{"formula": "CaPtSe3", "sg": "P63/mmc", "xc": "r²SCAN", "formation energy [eV per atom]": -0.80}
{"formula": "AlB4N3P2", "sg": "R3m", "xc": "revTPSS", "remark": "doubtful: it includes the strain energy of another functional's geometry", "formation energy [eV per atom]": -0.48}
{"formula": "B2 NiHf", "sg": "Pm-3m, No. 221", "xc": "GGA-PBEsol", "formation energy [eV per atom]": -0.43, "lab value": "NiHf (Cmcm): formation enthalpy = -96.7 kJ/mol (by direct synthesis calorimetry)"}
{"formula": "orthorhombic La4GePTe2", "sg": "Imma, No. 74", "case": "Imma order with 62% unlike pairs", "xc": "SOGGA", "remark": "doubtful: it includes the strain energy of another functional's geometry", "formation energy [eV per atom]": -1.40}
{"formula": "monoclinic ZnAl2SiN4", "sg": "Pm, No. 6", "xc": "rev-vdW-DF2", "remark": "doubtful: it includes the strain energy of another functional's geometry", "formation energy [eV per atom]": -1.20}
{"formula": "KGaPbS4", "sg": "I-4", "xc": "SevenNet-l3i5 (machine-learned potential)", "formation energy [eV per atom]": -0.59}
{"formula": "Ga4N2AsSb", "sg": "Pmm2", "xc": "DFT-LDA", "formation energy [eV per atom]": -0.12}
{"formula": "orthorhombic Ru3In2B2", "sg": "Cmmm, No. 65", "xc": "GGA-PBEsol", "formation energy [eV per atom]": -0.06}